Formula  Space group  System  experiment  Functional  Remark  Result
TiTaNb2N4  P4mm  -  -  PET-OMat-S (machine-learned potential)  -  volume 10.7 Å³/atom
half-Heusler TiPtGe  F-43m  -  -  HSE03  -  calculated band gap 1.49 eV
InB3N4  P-43m  -  -  DFT-r2SCAN  -  calculated band gap 3.88 eV
zircon-type LuPO4  I41/amd  at 12 GPa  LuPO4 (I41/amd) at ambient pressure: volume 11.40 Å³/atom (diffraction)  DFT-PBEsol  -  volume 10.7 Å³/atom
KF  Fm-3m  at p = 15 GPa  KF (Fm-3m) at ambient pressure: Grüneisen parameter 1.45 (298 K, thermal expansion); KF (cubic, Fm-3m) at ambient pressure: linear thermal expansion coefficient 31.4 10⁻⁶/K  DFT-PBEsol  doubtful  mean linear thermal expansion coefficient at 300 K 8.251 10⁻⁶/K; mean Grüneisen parameter at 300 K 0.981
BaCu2Se2  I4/mmm  -  BaCu2Se2 (Pnma): band gap 1.8 eV (powder, 295 K, diffuse reflectance)  PBE0  -  calculated smallest direct gap 1.912 eV
NaInSe2  R-3m  biaxially strained by +2.4% in the (0001) plane  -  PBE+rVV10L  -  energy relative to the unstrained cell 7.897 meV/atom; mean in-plane stress, positive in tension 2.113 GPa
B2 MgAg  -  biaxially strained by +0.8% in the (110) plane  unstrained MgAg (beta', Pm-3m): density 6.05 g/cm³ (single crystal, 250 K)  DFT-PBEsol  -  density 6.130 g/cm³; mean distance to the nearest neighbour 2.842 Å; shortest distance from Mg to its first shell of neighbours 2.842 Å; longest distance from Mg to its first shell of neighbours 2.867 Å; strain normal to the (110) plane -0.526 %
HfSiC2  R3m  biaxially strained by +1% in the (0001) plane  -  DFT-PBEsol  -  strain normal to the (0001) plane -0.534 %
delta-AuSn  P63/mmc  -  resistivity 10 μΩ cm (nickel arsenide structure, 298 K, approximate)  DFT-PBEsol  -  resistivity at 300 K 11.0 μΩ cm
rutile PbO2  -  at p = 1.5 GPa  PbO2 (P42/mnm) at ambient pressure: volume 13.87 Å³/atom (diffraction)  LAK  -  volume 14.4 Å³/atom
ordered Nb0.5Ta0.5W  Cmm2  -  -  DFT-PBE  -  density of states within about 0.2 eV of the Fermi level 0.658 states/eV per atom; mean Fermi velocity 5.910 10⁵ m/s
ordered Ga0.5Al0.5P  P3m1  -  -  DFT (LDA)  -  volume 19.9 Å³/atom
δ-Al3Ni2  -  at p = 2 GPa  -  DFT-PBE  -  volume 13.7 Å³/atom
delafossite AgInO2  -  biaxially strained by -0.5% in the (0001) plane  unstrained AgInO2 (α, delafossite, R-3m): band gap 1.9 eV  DFT-PBEsol  -  calculated band gap 0.29 eV
AlAs  -  biaxially strained by -0.8% in the (110) plane  unstrained AlAs (F-43m): electron mass 0.71 m_e (density-of-states, X minimum)  PBE+D4  doubtful: the result may have an error that comes from the set-up or the analysis  electron effective mass 0.33 m_e